Simulation summary

Experiment gives Zn (P63/mmc) a volume of 15.21 Å³/atom (diffraction). Within DFT-LDA, hcp Zn (space group P63/mmc) is found to have an atomic volume of 14 Å3/atom.

Within DFT-LDA, monoclinic YSc4N5 (space group C2/m) (+2% biaxial strain in the (001) plane) is found to have an atomic volume of 12 Å3/atom.

tetragonal ZrGe3O8 (space group P-4m2) was studied in PET-MAD-S 1.6 (machine-learned potential), where its atomic volume equals 11 Å3/atom.

Within PBE+D3(BJ), B2NP (space group P3m1) (at 3 GPa) is found to have an atomic volume of 9 Å3/atom.

Experimentally, ZnO (P63mc) has a volume of 11.90 Å³/atom (298 K, diffraction). Within PBEsol+D3(BJ), ZnO (space group F-43m) is found to have an atomic volume of 12 Å3/atom.

Within r²SCAN+D3(BJ), hexagonal Cs3AuTe (space group P63/mmc) (at 4 GPa) is found to have an atomic volume of 45 Å3/atom.

When Ge (Fd-3m) is measured, the volume is 22.64 Å³/atom (298 K, diffraction). β-tin Ge was studied in MS2, where its atomic volume equals 18 Å3/atom.

Measurements on unstrained TiRu (Pm-3m) find a volume of 14.42 Å³/atom (diffraction). Within r2SCAN meta-GGA, CsCl-type TiRu (-1.6% biaxial strain in the (110) plane) is found to have an atomic volume of 14 Å3/atom.

Within DFT (PBEsol), cubic Cs2PbGeI6 (space group Fm-3m) (+2% biaxial strain in the (001) plane) is found to have an atomic volume of 46 Å3/atom.

Within SCAN, tetragonal HfSn3O8 (space group P-42m) is found to have an atomic volume of 11 Å3/atom.

Experimentally, Ta3AlC2 (P63/mmc) has a volume of 13.32 Å³/atom (293 K, diffraction). Within DFT (PBE), Ta3AlC2 MAX phase is found to have an atomic volume of 13 Å3/atom.

In experiments on WSi2 (I4/mmm), the volume is 13.48 Å³/atom (diffraction). Within DFT-LDA, alpha-WSi2 is found to have an atomic volume of 13 Å3/atom.

Within PBE+U, NaTlCrO3 (space group Pna21) is found to have an atomic volume of 16 Å3/atom.

tetragonal InAlSb2 (space group P-4m2) (+0.5% uniaxial strain along [100]) was studied in DFT (PBEsol), where its atomic volume equals 32 Å3/atom.

Within PW91, rhombohedral PtNi3Ga4 (space group R3) is found to have an atomic volume of 14 Å3/atom.

CrSe2 (space group P63/mmc) was studied in DFT-LDA, where its atomic volume equals 18 Å3/atom.

When unstrained PdTe2 (P-3m1) is measured, the volume is 23.90 Å³/atom (113 K, diffraction). 1T-PdTe2 (+2.4% biaxial strain in the (0001) plane) was studied in CHGNet 0.3.0 (machine-learned potential), where its atomic volume equals 26 Å3/atom.

cubic FeRhNi2 (space group Fm-3m) was studied in MACE-MPA-0 (machine-learned potential), where its atomic volume equals 12 Å3/atom.

Measurements on unstrained LaTaO4 (Cmc21) find a volume of 13.63 Å³/atom (diffraction). Within DFT (PBEsol), monoclinic LaTaO4 (space group P2/c) (-1% uniaxial strain along [001]) is found to have an atomic volume of 14 Å3/atom.

Within DFT (PBE), monoclinic Ag2H2OTe (space group Pm) is found to have an atomic volume of 19 Å3/atom.

Within PBE+D3(BJ), hexagonal WSSe (space group P-6m2) is found to have an atomic volume of 19 Å3/atom.

Within DFT-LDA, NaLaTi2O6 (space group Pmm2) (at 10 GPa) is found to have an atomic volume of 11 Å3/atom.

Within PET-MAD-S 1.6 (machine-learned potential), rhombohedral Zn6Sb3As (space group R-3m) is found to have an atomic volume of 23 Å3/atom.

tetragonal CSiO4 (space group I41md) (+1.2% uniaxial strain along [110]) was studied in PET-OMat-S (machine-learned potential), where its atomic volume equals 10 Å3/atom.

tetragonal ZrTi3Se8 (space group P-4m2) was studied in DFT-LDA, where its atomic volume equals 22 Å3/atom.

MgZn3Bi2S (space group P4/mmm) was studied in r2SCAN meta-GGA, where its atomic volume equals 26 Å3/atom.

Within MACE-MPA-0 (machine-learned potential), monoclinic In4Al2Sb2PN3 (space group Pm) is found to have an atomic volume of 21 Å3/atom.

Ge3Si3N8 (space group Pm) (+1% uniaxial strain along [100]) was studied in PET-OMat-S (machine-learned potential), where its atomic volume equals 12 Å3/atom.

Experimentally, unstrained ZrSiO4 (I41/a) has a volume of 10.09 Å³/atom (diffraction). Within SevenNet-0+D3(BJ) (machine-learned potential), reidite (ZrSiO4) (space group I41/a) (+0.5% biaxial strain in the (001) plane) is found to have an atomic volume of 10 Å3/atom.

Within r2SCAN meta-GGA, monoclinic InGa3Al2N6 (space group Pm) (+2% uniaxial strain along [010]) is found to have an atomic volume of 12 Å3/atom.

HfTiN2 (space group P4/mmm) (+1.6% uniaxial strain along [110]) was studied in PET-OMat-S (machine-learned potential), where its atomic volume equals 11 Å3/atom.

monoclinic B12GeC2 (space group Cm) (-2.4% uniaxial strain along [001]) was studied in PET-MAD-S 1.6 (machine-learned potential), where its atomic volume equals 8 Å3/atom.